[PBEsol] Y2Sn2O5Se2 [I4/mmm, no. 139], at 4 GPa: calculated energy band gap = 0.25 eV
[PBE] ordered InSb0.8As0.2 [Imm2, no. 44]: formation energy from the elements = -0.14 eV per atom
[PBE] CaCuZrO4 [I4mm, no. 107] (remark: doubtful): DOS near EF (about ±0.2 eV) = 0.095 states/eV per atom
[HSE06@PBE] ordered AlTa0.5Nb0.5S4 [C2, no. 5], (001) plane strained biaxially by -1.5%: calculated minimum direct band gap = 2.650 eV
[GFN1-xTB (tight binding)] 2H-Si0.5Ge0.5, -3.6% strain along the [0001] axis, no transverse cell relaxation (remark: without LO-TO splitting): highest optical phonon frequency at Γ = 363 1/cm [experiment: Si0.5Ge0.5 (diamond-type random alloy, Fd-3m): highest zone-centre phonon 490 cm⁻¹ (film, 300 K, Raman scattering)]
[HSE06] ordered Ga0.5Al0.5P0.25Sb0.75 [P-4m2, no. 115]: calculated energy band gap = 1.13 eV
[PBE] bcc elemental bismuth: V/N = 32.1 Å³/atom [experiment: Bi (R-3m): volume 35.38 Å³/atom (diffraction)]
[LDA] RbCd4As3 [R-3m], +2% biaxial strain in the (0001) plane (remark: doubtful): DOS near EF (about ±0.2 eV) = 0.051 states/eV per atom
[revPBE+D3(BJ)] AuCuSn2 [P-3m1, no. 164], (10-10) plane strained biaxially by +1.5%: V/N = 20.6 Å³/atom
[PBEsol] palladium monosulfide (PdS) [P42/mmc, no. 131]: bulk modulus = 115 GPa
[PBE] MgLa2Ni2 [P4/mbm, no. 127]: V/N = 22.6 Å³/atom
[PBE] ordered Zr0.25Ti0.75Si [Pmm2, no. 25], at 10 GPa: lattice parameter a = 3.642 angstrom, lattice parameter b = 7.581 angstrom, length of lattice vector c = 4.183 angstrom, mass density = 4.991 g cm⁻³, mean nearest-neighbour distance = 2.606 angstrom, distance from silicon to the closest atom in its first coordination shell = 2.574 angstrom
[LDA] Ge2SbAlS5 [P3m1, no. 156]: formation energy from the elements = -0.56 eV per atom
[PET-OMAD-S (machine-learned potential)] ordered Sn0.125Si0.875C [Pm, no. 6]: G_VRH = 152.6 GPa, Young's modulus (Voigt–Reuss–Hill average) = 365.4 GPa, νH = 0.197, estimated Vickers hardness (empirical correlation) = 23.05 GPa, polycrystalline longitudinal elastic wave velocity vl = 10.20 km s⁻¹, aggregate shear-wave velocity VS = 6.268 km s⁻¹
[LDA] AgInAsCl [P3m1], -1% biaxial strain in the (0001) plane: V/N = 26.2 Å³/atom
[PBEsol] barium manganese arsenide (BaMn2As2) [I4/mmm, no. 139], (001) plane strained biaxially by -1%: lattice parameter a = 3.970 angstrom, length of lattice vector c = 13.14 angstrom, mass density = 6.366 g cm⁻³, mean nearest-neighbour distance = 2.628 angstrom, distance from manganese to the closest atom in its first coordination shell = 2.442 angstrom, d_max from Mn to its first coordination shell = 2.442 angstrom [experiment: unstrained BaMn2As2 (tetragonal ThCr2Si2-type, I4/mmm): a = 4.168, c = 13.468 Å (300 K, neutron powder diffraction)]
[r2SCAN] dyscrasite (Ag3Sb) [Pmm2, no. 25], (100) plane strained biaxially by +1% (remark: doubtful): mean magnitude of the group velocity on the Fermi surface = 8.434 10⁵ m/s, strain energy Es = 1.157 meV/atom
[PBEsol] Ta3VC4 [P21/m], +2% biaxial strain in the (001) plane: V/N = 10.8 Å³/atom
[MACE-MPA-0 (machine-learned potential)] wurtzite lanthanum mononitride (remark: doubtful: it relaxed to a cell whose proportions differ from the given one's by over 8%): lowest zone-centre optic mode frequency (negative when imaginary) = 99.86 1/cm
[PET-OMat-S (machine-learned potential)] cubic antiperovskite Ba3NAs: V/N = 33.0 Å³/atom
[PBE] strontium zirconium trioxide (SrZrO3) [P4mm, no. 99]: mass density = 5.186 g cm⁻³, mean nearest-neighbour distance = 2.183 angstrom, lattice parameter a = 4.152 angstrom, length of lattice vector c = 4.213 angstrom, shortest interatomic distance involving Zr = 2.019 angstrom [experiment: SrZrO3 (Pnma): density 5.48 g/cm³]
[PBE+D3(BJ)] Sn3S4Se2, sheet, uniaxial strain εyy = -0.75%, y in-plane and ⊥ shortest lattice vector: calculated minimum direct band gap = 0.983 eV
[HSE06@PBE] InF3 [Pm-3m]: calculated energy band gap = 5.98 eV [experiment: InF3 (R-3c): band gap 8.2 eV]
[revPBE] Pb3ZrHfSnO9 [Pm, no. 6], +1% strain applied along the [100] axis (remark: doubtful): electron band mass = 0.40 m_0